{"formula": "tetragonal CuScSe2", "sg": "#122", "case": "with the lattice vectors of CuInSe2", "xc": "PBE+D2", "computed minimum direct band gap [eV]": 1.294}
{"formula": "monoclinic O8Si3Sn", "sg": "#5", "xc": "DFT-PBE", "V/N [Å3/atom]": 16}
{"formula": "Ni", "sg": "Fm-3m", "experimental value": "a = 3.523 Å (face-centred cubic, 300 K, powder X-ray diffraction), density = 8906 kg/m³ (293 K, 99.9% pure)", "xc": "DFT-PBEsol", "lattice parameter a [angstrom]": 3.462, "ρ_calc [g/cm^3]": 9.393, "average nearest-neighbor distance ⟨d_NN⟩ [angstrom]": 2.448}
{"formula": "SnGeSiN4", "sg": "Pm", "xc": "SevenNet-l3i5 (machine-learned potential)", "isotropic shear modulus μ (Hill approximation) [GPa]": 57.03, "Hill-averaged Young's modulus [GPa]": 147.5}
{"formula": "rhombohedral In2O6ScY", "sg": "#146", "xc": "DFT (LDA)", "remark": "doubtful: it includes the strain energy of another functional's geometry", "formation enthalpy [eV per atom]": -2.8}
{"formula": "Eu5Ir3Pb2", "sg": "I213", "xc": "PBE+U", "V/N [Å3/atom]": 28}
{"formula": "trigonal HfS4Zr", "sg": "#164", "xc": "PBE+D3(BJ)", "ρ_calc [g/cm^3]": 5.087, "average nearest-neighbor distance ⟨d_NN⟩ [angstrom]": 2.546, "lattice parameter a [angstrom]": 3.616, "c-axis length [angstrom]": 11.47, "average of the 6 shortest interatomic distances from the Zr site [angstrom]": 2.553}
{"formula": "hexagonal MoNbS4", "sg": "#187", "case": "under uniaxial strain of +0.75% in the [11-20] direction", "xc": "optB88-vdW", "computed energy gap [eV]": 0.0}
{"formula": "monoclinic O4TaY", "sg": "#4", "experimental value": "O4TaY (P2/c): volume = 12.25 Å³/atom (diffraction)", "xc": "PET-OMat-S+D3(BJ) (machine-learned potential)", "V/N [Å3/atom]": 12}
{"formula": "hexagonal CaCdGe", "sg": "#189", "xc": "DFT-r2SCAN", "remark": "doubtful", "average DOS within approximately ±0.2 eV of the Fermi level [states/eV per atom]": 0.059}
{"formula": "rock salt InN", "sg": "#225", "case": "-1.5% isotropic strain within the (001) plane", "experimental value": "unstrained InN (P63mc): volume = 15.39 Å³/atom (diffraction)", "xc": "DFT (LDA)", "V/N [Å3/atom]": 12}
{"formula": "orthorhombic InYZn", "sg": "#74", "case": "+3% [010] uniaxial strain, lateral dimensions fixed", "xc": "DFT-PBE", "average nearest-neighbor distance ⟨d_NN⟩ [angstrom]": 2.994, "minimum first-shell coordination distance d_min of In [angstrom]": 2.894, "maximum distance from In to its first-shell neighbors [angstrom]": 3.427}